Simulation summary

DFT-PBEsol run on Al₃Cu₄AgPt₂ (space group Cm, monoclinic), (010) surface plane, 4.2 Å film (remark: doubtful: it includes the strain energy of another functional's geometry) finished: surface energy = 1.64 J/m²
HSE06@PBE run on InAlGaN3 (space group Pmm2), neutral Ga vacancy, 24-atom cell finished: calculated gap between filled and empty levels = 0.576 eV, net spin moment of the cell = 3 μB, largest spin moment on one atom = 0.284 μB
DFT-r2SCAN run on PtCuAl4 (space group Cmme), (110) surface, 4.5 Å film finished: density of states within about 0.2 eV of the Fermi level = 0.336 states/eV per atom
DFT-r2SCAN run on Zr₆CN₅ (space group P-3m1, trigonal), neutral V_Zr (site 3 of 3), 36-atom cell finished: mean outward shift of the defect site's first shell of neighbours = 0.097 Å, largest shift of a host atom = 0.105 Å
HSEsol run on rutile TiO₂ (space group P4₂/mnm, tetragonal), (100) surface plane, 9.2 Å film finished: ionization potential = 8.82 eV [experiment: TiO2 (P42/mnm): ionisation energy = 7.36 eV (single crystal, (001) face, photoelectron spectroscopy)]
HSE06@PBE run on PbCsBr₃ (space group Pnma, orthorhombic), (010) surface plane, 4.5 Å film finished: calculated smallest direct gap = 4.056 eV
PET-OMat-S (machine-learned potential) run on GeHf3Si2N8 (space group Pm) finished: volume = 14.0 Å³ per atom
PET-OMat-S (machine-learned potential) run on ordered Zr₀.₅Ti₀.₅Si₂ (space group Amm2, orthorhombic), (010) surface plane, 7.2 Å film finished: surface energy = 1.81 J/m²
DFT-PBE run on Fe (space group I4/mmm, tetragonal), Mn_Fe, 1 in 32 finished: substitution energy = -0.16 eV
MEAM (force field) run on NiFe₂ (space group P-3m1, trigonal) finished: volume = 11.6 Å³ per atom
DFT-PBE run on PtPd₂Li₂SN₈ (space group C2/m, monoclinic) finished: energy of formation = 0.80 eV per atom
PET-MAD-S 1.6 (machine-learned potential) run on Cd3Se2S (space group Imm2) finished: volume = 27.6 Å³ per atom
DFT-PBEsol run on ordered In₀.₅Ga₀.₅Te, two-dimensional structure (remark: doubtful) finished: ionization potential = 5.27 eV
PBE+D3(BJ) run on wurtzite InN (space group P6₃mc, hexagonal), (11-20) surface plane, 5.4 Å film finished: calculated band gap = 0.36 eV [experiment: bulk InN (wurtzite, P63mc): band gap = 0.7 eV (298 K, approximate)]
r²SCAN+D3(BJ) run on TaSnSe4 (space group P-3m1), neutral Sn interstitial, 24-atom cell finished: largest shift of a host atom = 0.546 Å
PBE+D3(BJ) run on AgNO₂ (space group Imm2, orthorhombic), two-dimensional structure, 5 layers finished: calculated smallest direct gap = 1.455 eV
DFT-PBE run on Co (space group Fd-3m), (111) surface, 13.2 Å film finished: density of states within about 0.2 eV of the Fermi level = 1.206 states/eV per atom, spin polarisation near the Fermi level = -72.10 %, largest spin moment on one atom = 1.829 μB
PET-OMat-S+D3(BJ) (machine-learned potential) run on ZnBeSTe (space group R3m, rhombohedral), (11-20) surface plane, 7.8 Å film finished: surface energy = 0.15 J/m²
PBEsol+D3 run on InGaP2 (space group P3m1), (11-20) surface, 8.0 Å film finished: electron affinity = 3.79 eV
DFT-r2SCAN run on ReMoS₄, two-dimensional structure finished: work function = 4.58 eV
DFT-PBEsol run on SnZnN₂ (space group R3m, rhombohedral), Ag_Zn, 1 in 7 (remark: doubtful: the moment doesn't fit the electron count, so bands are partly filled on this k-mesh) finished: calculated gap between filled and empty levels = 0.000 eV
WC run on Au₂Sc (space group I4/mmm, tetragonal), (001) surface plane, 17.6 Å film finished: density of states within about 0.2 eV of the Fermi level = 0.569 states/eV per atom
DFT-PBE run on W₃Ge₂Si₄ (space group Fmm2, orthorhombic), (010) surface plane, 6.9 Å film finished: mean distance to the nearest neighbour = 2.551 Å, distance between the film's outermost nuclei = 5.161 Å, shortest distance between two atoms = 2.495 Å
DFT-r2SCAN run on Cu₂SrAs₂ (space group I4/mmm, tetragonal), (101) surface plane, 3.9 Å film (remark: doubtful: it includes the strain energy of another functional's geometry) finished: surface energy = 0.71 J/m²
rev-vdW-DF2 run on GeSb₂SeTe₃ (space group R3m, rhombohedral) finished: energy of formation = -0.13 eV per atom
DFT-PBEsol run on wurtzite GaN, (10-10) surface plane, 5.5 Å film finished: electron affinity = 3.87 eV [experiment: electron affinity = 4.06 eV ((10-10) face, scanning tunnelling spectroscopy in vacuum)]
DFT-PBEsol run on ordered In₀.₆Ga₀.₄N (space group Cm, monoclinic) finished: lattice constant a = 11.27 Å, lattice constant b = 3.372 Å, lattice constant c = 8.301 Å
DFT (LDA) run on SnPbO₂ (space group P4mm, tetragonal), two-dimensional structure, 2 layers (remark: doubtful) finished: ionization potential = 3.34 eV
DFT-PBE run on Ti6CN5 (space group Cmmm), neutral Ti vacancy (site 4 of 4), 24-atom cell finished: density of states within about 0.4 eV of the Fermi level = 0.304 states/eV per atom
DFT (LDA) run on Al₂CuAg (space group Pmmm, orthorhombic), (110) surface plane, 8.2 Å film finished: density of states within about 0.2 eV of the Fermi level = 0.338 states/eV per atom
DFT-PBE run on gamma-MoC (space group P-6m2), (11-20) surface, 10.1 Å film (remark: doubtful: it includes the strain energy of another functional's geometry) finished: surface energy = 3.36 J/m²
PET-MAD-S 1.6 (machine-learned potential) run on Pt2Bi3Sb (space group R-3) finished: volume = 25.1 Å³ per atom